Simulation summary

| Compound | Space group | Case | Functional | Remark | Result | expt. |
|---|---|---|---|---|---|---|
| Ga₃AlN₃P(010) surface | Cm | 8.3 Å film | r2SCAN+rVV10 | - | E_vac − E_VBM 5.3 eV | - |
| ordered Ba₁.₅Sr₀.₅In₂O₅ | P1 | - | PBE | - | Ba₂In₂O₅–Sr₂In₂O₅ mixing energy (Ima2 endmembers as reference) 1.787 meV atom⁻¹ | - |
| VCrBr₃Cl₃ | - | freestanding sheet | HSE06 | doubtful | E_vac − E_VBM 7.5 eV | - |
| CuI | P3m1 | freestanding sheet, 4 layers | LDA | - | calculated bandgap energy 1.5 eV | bulk CuI (F-43m): band gap 2.95 eV |
| ordered Ge₀.₂₅Si₀.₇₅ | R3m | point defect Si_Ge⁰, 28-atom cell | HSEsol | - | calculated largest energy gap near the Fermi level 1.153 eV; calculated occupied-unoccupied gap 1.153 eV | - |
| CSi₄(110) surface | C2/m | 4.8 Å film | PBE | - | surface energy 0.9 J m⁻² | - |
| RhCo | P6̄m2 | - | PBE | - | density of states within about 0.2 eV of the Fermi energy 1.120 states/eV per atom; Fermi-surface average of v_F 3.594 10⁵ m/s; spin polarisation in the vicinity of the Fermi level -12.70 %; highest spin magnetic moment among all atomic sites 1.870 μ_B | - |
| KMnS₂ | C2/c | - | PBE | - | K_0 23 GPa | - |